Within r2SCAN+DMFT at 600 K with a fixed double counting, paramagnetic, the hafnium iron aluminum hydride HfFeAlH [C2/m] (double counting: fixed, bands: r2scan, kelvin: 600) is found to have a DMFT-calculated electronic gap of the paramagnet of 0.0 eV, a maximum persistent local moment μ_loc (one Cartesian component, paramagnetic DMFT) of 0.98 μB and a largest single-axis instantaneous local moment from dynamical mean-field theory of 1.93 μB. the FeLiO4Si(110) surface [C2221] was studied in r2SCAN meta-GGA, where its E_surf equals 0.9 J/m². Within r2SCAN meta-GGA, Ti5VCrBi [P4/mmm] is found to have a calculated density of 6.43 g/cm³, an energy above the lowest-energy combination of other phases of 123 meV per atom, a cohesive energy of the solid of 4.21 eV per atom and a DOS at the Fermi level of 0.84 per eV per atom. Within HSE06 hybrid DFT, Al4GeO8 [Cmm2] is found to have a calculated Eg of 6.0 eV. Au2F6O2 [I41/a] was studied in r2SCAN+rVV10 (remark: the magnetic order is undecided), where its max. atomic moment equals 0.57 μB, its μ_0M_s equals 0.14 T, its magnitude of the spin polarisation P at the Fermi energy equals 70 % and its energy change from FM to the most stable non-FM ordering equals 0.0 meV per magnetic atom. Within r2SCAN meta-GGA, BaAlSn3 [C2/m] is found to have a calculated density of 5.54 g/cm³, an energy above the lowest-energy combination of other phases of 0 meV per atom, a cohesive energy of the solid of 3.50 eV per atom and a DOS at the Fermi level of 0.10 per eV per atom. The (10-11) surface of yttrium manganese boride YMn3B2 [P6/mmm] was studied in r2SCAN meta-GGA, where its work function equals 4.0 eV. HfAgSn2 intermetallic [C2] (no spin) was studied in r2SCAN meta-GGA, where its calculated Eg equals 0.0 eV. Within r2SCAN meta-GGA, vanadium dioxide [Pbcn] is found to have an atomic volume of 10 A^3/atom. Measurements on VO2 (P21/c) find a volume of 9.79 Å³/atom (diffraction). Sc4CoPd3Bi4 intermetallic [P-43m] was studied in r2SCAN+rVV10, where its formation energy equals -0.8 eV per atom. the barium manganese niobium oxide BaMnNbO5 [P-1] was studied in r2SCAN+U, where its net magnetic moment μ equals 0.0 μB per atom. AlCs4Cu5F24Li2 [P2/m] was studied in r2SCAN+U (remark: the magnetic order is undecided), where its net magnetic moment μ equals 0.0 μB per atom.